formula & space group & system & functional & remark & result & measured \\
\hline
CuCdVO4 & Cmcm & neutral O vacancy & r²SCAN & - & M_tot(with vacancy) − M_tot(pristine) 0.00 μ_B & - \\
LaPtIn & P-62m, No. 189 & - & r²SCAN & - & calculated bandgap energy 0.00 eV & band gap = 0 eV (a metal, no gap) \\
RbFeBP2O8(OH) & P21/c, No. 14 & - & r2SCAN+U & - & site magnetic moment (max.) 4.04 μ_B; magnetization 0.00 T; energy advantage of parallel spin alignment over the best alternative arrangement -13 meV per magnetic atom & - \\
V3GeC2 & P63/mmc, No. 194 & - & r²SCAN & - & formation energy from the elements -0.54 eV atom⁻¹ & - \\
Ag8Ta3Nb4SbO24 & I4/mmm, No. 139 & (100)-oriented surface & r²SCAN & - & E_vac − E_VBM 5.80 eV & - \\
K2In2Te3 & C2/m, No. 12 & - & r2SCAN+rVV10 & - & shear modulus of elasticity 12 GPa; modulus of elasticity in tension 30 GPa & - \\
Ca23MgTi4O32 & Cmmm, No. 65 & - & r2SCANh & - & calculated bandgap energy 4.89 eV & - \\
TlCaCl3 & Cmcm, No. 63 & - & r²SCAN & - & average volume per atom 28.4 Å3/atom & - \\
CdMnI4 & C2/m, No. 12 & - & r2SCAN+rVV10 & the magnetic order is undecided & site magnetic moment (max.) 4.57 μ_B; magnetization 0.28 T; energy advantage of parallel spin alignment over the best alternative arrangement -3 meV per magnetic atom & - \\
Nb3Mo & Fm-3m, No. 225 & (110)-oriented surface & r²SCAN & - & surface energy γ 2.42 J/m² & - \\
alpha-NaVO3 & C2/c, No. 15 & - & r2SCAN+rVV10 & - & energy of the self-trapped electron level below the conduction band edge 1.53 eV; electron self-trapping energy 0.66 eV; energy level below the CBM of an electron self-trapped on V 1.53 eV & - \\
Mg7Ag12Ga & R3m, No. 160 & - & r²SCAN & - & net magnetic moment μ 0.00 μB per atom & - \\
Ni2FeO4 & Fd-3m & (311) surface & r²SCAN & - & surface energy γ 1.46 J/m² & - \\
paramontroseite VO2 & Pnma & neutral O vacancy & r²SCAN & - & M_tot(with vacancy) − M_tot(pristine) 2 μ_B & - \\
Ac2InTe & R-3m, No. 166 & - & r2SCAN+rVV10 & - & B0 46 GPa & - \\
La4Co3FeO12 & P-1, No. 2 & - & r²SCAN & - & net magnetic moment μ 0.00 μB per atom & - \\
Rh2ZnB & Cmcm & (041) surface & r²SCAN & - & surface energy γ 1.94 J/m² & - \\
Mg3Pt4Ga & R3 & (10-11) surface & the study of adsorption in HSE06+D4 (starting from r2SCAN's structures) & - & ΔE_ads(CO) at the HSE06-D4 level -1.80 eV & - \\
Zr6CN & P-31c, No. 163 & - & r²SCAN & - & crystal density 6.36 g/cm^3; energy relative to competing phases 67 meV atom⁻¹; atomisation energy per atom 6.56 eV atom⁻¹; DOS at the Fermi level 0.80 per eV per atom & - \\
Mg24Zn7TiTe32 & P-43m, No. 215 & - & r2SCAN+rVV10 & - & crystal density 4.16 g/cm^3; energy relative to competing phases 30 meV atom⁻¹; atomisation energy per atom 3.08 eV atom⁻¹ & - \\
BiNi4O8 & R-3m & (0001) surface & RPBE & - & E_ads of OOH (RPBE) 3.86 eV & - \\
Sr3Au4Al4 & I-43m, No. 217 & (110)-oriented surface & r²SCAN & - & surface energy γ 0.87 J/m² & - \\
Ti7TaC8 & Fm-3m, No. 225 & isolated B impurity & r²SCAN & - & ΔH_sol(B on C site) -0.05 eV; C-site substitutional solution enthalpy of B at solute saturation 1.14 eV; ΔV per B-for-C substitution 2.2 Å^3 & - \\
Al3BN4 & Cm, No. 8 & (010)-oriented surface & band alignment in G0W0 (on r2SCAN's bands) & the crystal distorts in a learned potential & IP (G0W0, most stable surface) 6.99 eV; G0W0 electron affinity 1.01 eV & - \\